Calculated properties

Calculations on TlO4Cl (space group F-43m, #216) (+2.25% (110) biaxial strain) with LDA (remark: doubtful) yield a hole conductivity effective mass (directional harmonic mean) of 2.259 m_e. With PBEsol, we obtain for InBi (space group Fm-3m) a volume of 30 Å³/atom. In the lab, InBi (P4/nmm) shows a volume of 29.88 Å³/atom (diffraction). With HSE06@PBE, we obtain for Sn2CdCaO6 (space group R3, #146) a calculated minimum vertical band gap of 3.271 eV. Calculations on TiO2 (space group C2, #5) with PBEsol yield a mean distance d_avg of the 4 nearest atoms from the Ti site of 1.814 angstrom. Calculations on Cd6SSe2Te3 (space group P3m1) with Stillinger-Weber (force field) (remark: without LO-TO splitting) yield an ω_max(Γ) of 341 1/cm. Calculations on a nanosheet of SnHgBr6 with r2SCAN yield an ionization energy of 7.4 eV. Calculations on Cu2TeSe (space group P-6m2) (-3% biaxial strain in the (0001) plane, other dimensions held) with PBE yield a calculated band gap E_g of 0.0 eV. With r2SCAN, we obtain for ordered Ge0.75Si0.25 (space group C2/m, #12) a calculated band gap E_g of 0.3 eV. With PBEsol, we obtain for NbZrPb2O6 (space group R3m, #160) a mean density of states in a window of roughly ±0.2 eV centred on E_F of 0.377 states/eV per atom and a total-energy difference E − E_Fm-3m of -5.15 meV atom⁻¹. With PBE, we obtain for SnFe6Ge2Si3 (space group P3m1, #156) an E_form of -0.2 eV/atom. Calculations on AlBNP (space group P3m1, #156) (+1% (0001) biaxial strain) with PBE yield a calculated minimum vertical band gap of 1.262 eV. Calculations on La2TaNbO8 (space group C2) (-2.25% biaxial strain in the (100) plane) with HSE06@PBE yield a calculated minimum vertical band gap of 5.859 eV. Calculations on OsSi (space group Pm-3m) with LDA yield a volume of 13 Å³/atom. In the lab, OsSi (P213) shows a volume of 13.22 Å³/atom (diffraction). With PBE, we obtain for SiO2 (space group I4_1/amd, #141) (uniaxial strain ∥ [100]: -2.4%) a cell parameter along the c axis of 8.614 angstrom, a mass density of 3.807 g cm⁻³, an average nearest-neighbor distance of 1.765 angstrom, a min. Si–1NN distance of 1.762 angstrom, a longest Si bond length in the first coordination shell of 1.804 angstrom and a mean transverse strain ε_trans of 0.635 %. Experiment gives unstrained SiO2 (amorphous, fused quartz fiber) a density of 2.2 g/cm³. With PBEsol, we obtain for Ti2SrPbO6 (space group Amm2, #38) (remark: doubtful) a hole conductivity effective mass (directional harmonic mean) of 1.466 m_e. Calculations on Mo7TaN8 (space group P3m1, #156) with PET-OMat-S (machine-learned potential) yield an E_form of -0.6 eV/atom.